Simulation summary

MnBiO [R3̄m] by DFT (r2SCAN) => calculated density 8.164 g/cm3, average nearest-neighbor distance 2.425 Å, lattice parameter a 3.393 Å, unit-cell parameter c 34.27 Å, average Mn-site bond length (4 nearest neighbors) 2.047 Å
Al₆N₅As [R3], under biaxial strain of +0.5% in the (0001) plane by TASK => theoretical Eg 3.57 eV
Ti₇C₂N₅ [C2/m], P = 8 GPa by DFT (PBEsol) => average volume per atom 9.2 Å3/atom
RbLaS2 [R-3m] by PET-OMAD-S (machine-learned potential) => average volume per atom 29.7 Å3/atom [experimental value: volume = 30.54 Å³/atom (293 K, diffraction)]
ZrCo5 [P6/mmm] by WC => magnetic moment 1.05 μB/atom
C₆H₂F₄O₂ [P2₁/c], under biaxial strain of +1% in the (010) plane by r²SCAN+D3(BJ) => energy relative to the unstrained structure 0.230 meV atom⁻¹, average in-plane normal stress (+ tensile, − compressive) 0.335 GPa
CrV₃P₄ [Pm], under biaxial strain of -1% in the (001) plane by hybrid DFT (HSE06) => theoretical Eg 0.00 eV
InAl₄AsPSb₃ [Cm] by WC => theoretical Eg 0.78 eV
Sc₃AsSeS [Imm2] by SevenNet-0 (machine-learned potential) => average volume per atom 19.8 Å3/atom
Fe₆CoNi₃ [P4mm] by DFT (PBEsol) => lattice parameter a 2.451 Å, unit-cell parameter c 18.06 Å, calculated density 8.731 g/cm3, average nearest-neighbor distance 2.451 Å
theta-Al2O3 [C2/m], +3.6% uniaxial strain along [100], other dimensions held by rigid-ion Morse (force field) => energy relative to the unstrained structure 9.870 meV atom⁻¹, σ_uniaxial (tensile > 0) 9.688 GPa
Zr₂TiCrS₈ [P3̄m1] by PBEsol+SOC => D(E) averaged from about 0.4 eV below to about 0.4 eV above EF 0.328 states/eV per atom, largest on-site spin moment 2.554 Bohr magnetons, maximum on-site orbital magnetic moment (absolute value) 0.026 Bohr magnetons
Al₄GaN₄As [I4̄m2] by hybrid DFT (HSE06) => D(E) averaged from about 0.2 eV below to about 0.2 eV above EF 0.074 states/eV per atom
SrPdCl6 [R-3] by DFT (PBEsol) => formation enthalpy -1.18 eV atom⁻¹
In₂AlSbAs₂ [P3̄m1] by BEEF-vdW => D(E) averaged from about 0.2 eV below to about 0.2 eV above EF 0.502 states/eV per atom
Pd5Ag2Te [I4mm], -1.2% uniaxial strain along [001] by DFT (r2SCAN) => lattice parameter a 6.780 Å, unit-cell parameter c 5.763 Å, calculated density 10.97 g/cm3, average nearest-neighbor distance 2.649 Å, smallest first-neighbour distance of silver 2.797 Å, maximum first-shell Ag–neighbour separation r_max 2.882 Å
CuMoFe₂Pt₄ [P4/mmm] by DFT (r2SCAN) => average volume per atom 14.1 Å3/atom
MgZn3SeSTe2 [Cm] by DFT (PBEsol) => theoretical direct band gap 1.287 eV
C₁₈H₁₂N₂S₂ [P1̄] by DFT-LDA (remark: doubtful: it includes the strain energy of another functional's geometry) => formation enthalpy -0.01 eV atom⁻¹
Pb₃Zn₂S₅ [I4/mmm] by hybrid DFT (HSE06) => calculated density 6.513 g/cm3, average nearest-neighbor distance 2.520 Å, lattice parameter a 4.129 Å, unit-cell parameter c 27.30 Å, average Zn-site bond length (6 nearest neighbors) 2.731 Å
Ti₂Ta₂SSe₇ [P3m1] by optB88-vdW => D(E) averaged from about 0.4 eV below to about 0.4 eV above EF 0.439 states/eV per atom
NaCrTe2 [R-3m] by hybrid DFT (HSE06) => magnetic moment 0.75 μB/atom [experimental value: NaCrTe2 (P-3m1): saturation moment per atom = 0.65 μB (single crystal, in a saturating field, 2 K, SQUID magnetometry)]
Cr₃Ni [Pm3̄n] by TM => D(E) averaged from about 0.2 eV below to about 0.2 eV above EF 1.441 states/eV per atom
V₂Mo₂Se₃Te₅ [Cm], P = 8 GPa by hybrid DFT (HSE06) => theoretical Eg 0.00 eV